Simulation summary

SnSbSe2Cl in C2/m was studied in HSE06, where its calculated smallest valence-to-conduction band separation at the same k-point equals 1.05 eV and its calculated band gap in the presence of spin-orbit coupling equals 0.78 eV.
calcium magnesium dioxide in Pmmn, orthorhombic was studied in r²SCAN+rVV10, where its cell volume per atom equals 11.5 Å3/atom.
The (001) surface of Ga24Si5CO48 in P2/m was studied in r2SCAN (remark: may be polar), where its surface energy γ equals 1.31 J/m^2.
Within the study of adsorption in HSE06 (starting from r²SCAN's structures), a (001) slab of ZrNi2Si2 in I4/mmm, tetragonal is found to have an energy of adsorption of CH3 from the Heyd–Scuseria–Ernzerhof (HSE06) functional of -0.40 eV.
Ta5Mo4 in I4/mmm, tetragonal was studied in r2SCAN, where its cell volume per atom equals 16.8 Å3/atom.
zincblende indium monophosphide in F-43m, cubic was studied in r²SCAN+rVV10, where its density ρ equals 4.75 g/cm³, its energy relative to the most stable decomposition products equals -250 meV/atom and its energy of cohesion equals 3.45 eV per atom. Experiment gives it a density of 4.79 g/cm³ (cubic) and a cohesive energy of 159 kcal/mol, or 3.45 eV per atom (zincblende).
The (010) surface of LuYO2(O2) in Cm was studied in the study of adsorption in HSE06+D4 (starting from r²SCAN's structures), where its E_ads(F) from HSE06+D4 equals -0.19 eV.
Li2CuZn2 in R-3m, rhombohedral was studied in r2SCAN, where its incompressibility equals 62 GPa.
ScCrB4 in Pbam, orthorhombic was studied in r2SCAN, where its largest site-resolved magnetic moment equals 1.43 μ_B, its saturation magnetic polarisation J_s equals 0.00 T, its absolute DOS spin polarization at E_F equals 0.00 % and its energy change from FM to the most stable non-FM ordering equals -167 meV per magnetic atom.
Sn8Ge15ReO48 in P1 was studied in r2SCAN, where its incompressibility equals 73 GPa.
V8N in P42/mnm was studied in r2SCAN, where its cell volume per atom equals 12.4 Å3/atom.
Ir5Ge7 in I4mm, tetragonal was studied in r2SCAN, where its density ρ equals 12.34 g/cm³, its energy relative to the most stable decomposition products equals 67 meV/atom, its energy of cohesion equals 5.50 eV per atom and its density of states at the Fermi energy equals 0.44 per eV per atom.
Within r2SCAN, Co2Al5 in P63/mmc, hexagonal is found to have an enthalpy of formation of -0.41 eV per atom. Experiment gives it a formation enthalpy of -290 kJ/mol (experimental value quoted from de Boer et al.).
matteuccite (NaHSO4·H2O) was studied in r²SCAN+rVV10, where its shear modulus equals 15 GPa and its Young's modulus of elasticity equals 38 GPa.
Mg7HgZn16S24 in Pm was studied in r²SCANh, where its enthalpy of formation equals -1.18 eV per atom.
TaMnIr2 in P4/mmm, tetragonal was studied in r2SCAN, where its transport spin polarization (negative if minority spins dominate) equals 0.00 %, its smallest principal plasma frequency equals 3.53 eV, its largest principal plasma frequency equals 5.15 eV, its ρλ figure of merit equals 13.5 10⁻¹⁶ Ω m², its ρ × λ (best axis) equals 9.3 10⁻¹⁶ Ω m² and its (ρλ)_max (worst axis) equals 17.5 10⁻¹⁶ Ω m².